Simulation summary

crystal	space group	case	experiment	functional	remark	result
scandium gallium aluminum nitride ScGaAl2N4	P-42m, tetragonal	+1.2% isotropic strain within the (001) plane	-	MACE-MPA-0 (machine-learned potential)	without LO-TO splitting	highest-frequency Γ mode without LO–TO splitting 684 cm⁻¹
TiMo	Cmme	-	-	EAM (force field)	-	atomic volume 17 Å^3/atom
zinc telluride	F-43m, cubic	(001) in-plane biaxial strain of +1%, no out-of-plane cell relaxation	unstrained ZnTe (F-43m): band gap 2.26 eV (bulk)	PBE0	-	calculated Eg 2.8 eV
α-alane (aluminum hydride)	-	external pressure of 3 GPa	AlH3 (R-3c) at ambient pressure: optical gap 3.72 eV (powder, UV-vis diffuse reflectance absorption edge)	DFT-LDA	-	calculated minimum direct band gap 2.818 eV